Calculated properties

formula; space group; system; method; result; experimental value
CaCu2Ge; P63/mmc; -; r2SCAN meta-GGA; E_form -0.30 eV/atom; -
Rb3Fe2O5; Cm; -; r2SCAN+U; E_form -1.56 eV/atom; -
Cs2LiFeF6; Fm-3m; -; r2SCAN+U; total magnetic moment per atom 0.00 μ_B/atom; -
MgCdSiS4; I-4; -; HSEsol; total magnetic moment per atom 0.00 μ_B/atom; -
La3Cu2Br2; P-6m2; -; r2SCAN meta-GGA; bulk modulus 41 GPa; -
Li2CaCoO4; I-42m; -; r2SCAN meta-GGA; "largest local moment 2.99 μB; net magnetization 0.67 T; min(E_non-FM) − EFM 20 meV per magnetic atom"; -
ThPt2Ge2; P4/nmm; non-spin-polarized; r2SCAN meta-GGA; volume 19.1 Å³/atom; -
Cs2Cd3Te4; Ibam; -; r2SCAN+rVV10; "shear modulus 10 GPa; Young's modulus E 26 GPa"; -
LaLuPt2; Cmcm; -; r2SCAN meta-GGA; E_form -1.29 eV/atom; -
VGa3; I4/mmm; -; DFT (PBE); total magnetic moment per atom 0.00 μ_B/atom; -
YFeC; I4/mmm; -; r2SCAN meta-GGA; E_form -0.16 eV/atom; -
PdCl2; C2/m; -; rev-vdW-DF2; E_form -0.57 eV/atom; PdCl2 (phase not stated): formation enthalpy = -39 kcal/mol
LiTcO4; P21/c; -; r2SCAN meta-GGA; E_form -1.78 eV/atom; -
Ba4Cu3WO12; R-3m; -; r2SCAN meta-GGA; "crystallographic density Dx 6.99 g/cm3; formation energy ΔEcp relative to the most competing phases 55 meV per atom; crystal binding energy relative to isolated atoms 5.14 eV/atom"; -
Li10Ir4Ga5; R-3m; -; r2SCAN meta-GGA; "crystallographic density Dx 7.70 g/cm3; formation energy ΔEcp relative to the most competing phases 4 meV per atom; crystal binding energy relative to isolated atoms 3.50 eV/atom; N(EF) 0.35 per eV per atom"; -
CaY2Se4; C2/m; -; HSEsol; E_form -2.20 eV/atom; -
NaLa3ZnO6; R-3c; -; r2SCAN meta-GGA; ion-clamped dielectric constant (r²SCAN) 4.53; -
rutile GeO2; P42/mnm; -; HSE06 hybrid DFT; calculated band gap 3.81 eV; band gap = 4.68 eV (rutile, 10 K, optical absorption)
Co6Ni; R-3; -; r2SCAN meta-GGA; volume 10.7 Å³/atom; -
BeMnF4; I-4; -; DFT (PBE); volume 20.4 Å³/atom; -
Fe2GeS4; P-42m; -; r2SCAN meta-GGA; E_form -0.50 eV/atom; -
Li7CuO3(O2)4; Cm; -; DFT (PBE); total magnetic moment per atom 0.16 μ_B/atom; -
GdOsSi; P4/nmm; -; r2SCAN meta-GGA; volume 19.8 Å³/atom; -
Cs4PtAu2; I-42d; -; r2SCAN meta-GGA; E_form -0.24 eV/atom; -